When Cu2SmLaO4 [R-3m, no. 166] is calculated with hybrid DFT (HSE06), the mean atomic volume is 17.3 Å3/atom.
We ran DFT (r2SCAN) on AgO2 [P42/mnm, no. 136] and found that its elastic shear modulus is 53 GPa and its Young modulus is 143 GPa.
We ran DFT (PBEsol) on TcMoZr2 [Fm-3m, no. 225] and found that its elastic shear modulus is 44 GPa and its Young modulus is 121 GPa.
When Au2SbAsTe2 [P21/c, no. 14] (temperature: 300) is calculated with r2SCAN+rVV10, the phonon thermal conductivity κ_ph in the direction where it is highest, from the Boltzmann equation with r2SCAN at room temperature is 3.62 W/(m·K), the κ_L (avg., isotopically pure, 300 K, r2SCAN-BTE) is 2.55 W/(m·K), the proportion of heat-carrying phonon scattering due to four-phonon interactions in an r2SCAN BTE calculation at room temperature is 8.7 %, the Λ_50 at room temperature (phonon BTE, r2SCAN) is 53.0 nm, the a-axis lattice thermal conductivity at room temperature (r2SCAN, phonon BTE) is 2.81 W/(m·K) and the BTE-calculated b-direction phonon thermal conductivity κ_ph at room temperature in r2SCAN is 1.32 W/(m·K).
When the (11-20) RhNi2Mn3 surface [P-3m1, no. 164] is calculated with DFT (r2SCAN), the E_vac − E_F is 4.40 eV.
We ran r2SCAN+U on Cr16O23 [P2, no. 3] and found that its heat of formation is -2.29 eV/atom.
When Mo2CS2 [R-3m] is calculated with r2SCAN+rVV10, the elastic shear modulus is 57 GPa and the Young modulus is 141 GPa.
We ran DFT (r2SCAN) on CoNi2Ga2Ge [Ama2] and found that its total magnetic moment per atom is 0.00 μB per atom.
When Ti2AlC [R-3m] is calculated with DFT (r2SCAN), the largest atomic magnetic moment is 0.38 Bohr magnetons, the magnetization is 0.00 T, the magnitude of the spin polarization at the Fermi level is 0.00 % and the energetic preference for ferromagnetism over the lowest-lying alternative ordering is -6 meV per magnetic atom.
We ran r2SCAN+rVV10 on SnSrN2 [R-3m, no. 166] and found that its K_0 is 146 GPa.
When InAgSiTe4 [I-4, no. 82] is calculated with DFT (r2SCAN), the mean atomic volume is 32.5 Å3/atom.
We ran r2SCAN+U on MoO2F [P4/mmm, no. 123] and found that its K_0 is 176 GPa.
When HfGe [Cmcm, no. 63] (spin-orbit: if heavy) is calculated with Eliashberg theory (on r2SCAN's linear response, with PBEsol's spin-orbit correction), the T_c (isotropic Migdal–Eliashberg) is 0.0 K, the r2SCAN superconducting critical temperature from the anisotropic Eliashberg equations with any spin–orbit coupling (SOC) correction applied is 0.0 K, the total EPC strength is 0.29, the ω_log (r2SCAN, with any SOC correction) is 13.4 meV, the γ (r2SCAN, with SOC correction if any) is 1.58 mJ/(mol K²) and the product λ⟨ω²⟩ of EPC constant and mean square phonon frequency in r2SCAN, with any SOC correction is 83 meV².
When KMnFeO4 [P21/m] is calculated with r2SCAN+U, the K_0 is 84 GPa.
We ran hybrid DFT (HSE06) on SnCoNb [F-43m, no. 216] (temperature: 300) and found that its BTE-calculated κ_latt in the direction of easiest heat flow at room temperature (DFT-HSE06) is 23.90 W/(m·K), its HSE06-BTE average κ_lat at room temperature with no isotope scattering is 24.59 W/(m·K), its proportion of heat-carrying phonon scattering due to 4-phonon interactions at room temperature (Peierls-Boltzmann equation, HSE06 hybrid functional) is 3.2 %, its phonon mean free path at 50% cumulative lattice thermal conductivity at room temperature (BTE, HSE06) is 56.6 nm, its a-axis lattice thermal conductivity at room temperature (BTE, HSE06) is 23.90 W/(m·K) and its BTE-calculated LTC along the b axis at room temperature using HSE06 is 23.90 W/(m·K). Measurements on it find a thermal conductivity of 9.8 W/(m K) (polycrystal, 323 K, less the electrons' part, laser flash).
When InPtNa4 [P63/mmc, no. 194] is calculated with r2SCAN, for the best-conducting or the mean polarisation, the energy ħω_pl of the lowest plasma resonance (highest-conductivity or mean polarisation) is 6.66 eV.
We ran r2SCAN, for the best-conducting or the mean polarisation on In2Ag3Y [P-3m1, no. 164] and found that its energy ħω_pl of the lowest plasma resonance (highest-conductivity or mean polarisation) is 11.23 eV.
When the (21-31) Hf4Rb4Ge3O16 surface [R3m, no. 160] is calculated with DFT (r2SCAN), the surface energy is 0.62 J m⁻².
We ran DFT (r2SCAN) on Nb3MgLiO6 [P6322, no. 182] and found that its total magnetic moment per atom is 0.00 μB per atom.
We ran DFT (r2SCAN) on Zr3S2 [P63/mmc, no. 194] and found that its total magnetic moment per atom is 0.00 μB per atom.
We ran r2SCAN+rVV10 on LiGaAs4 [F222] and found that its elastic shear modulus is 21 GPa and its Young modulus is 53 GPa.
We ran DFT (r2SCAN) on AlMo3Ge4Si [C2, no. 5] and found that its mean atomic volume is 14.8 Å3/atom.
We ran DFT (r2SCAN) on Mg4BeSi10O25 [Ccc2] and found that its electronic dielectric permittivity ε_el (r2SCAN meta-GGA) is 2.26.
We ran hybrid DFT (HSE06) on In2MoN4 [Fd-3m] and found that its theoretical minimum direct energy gap is 2.42 eV.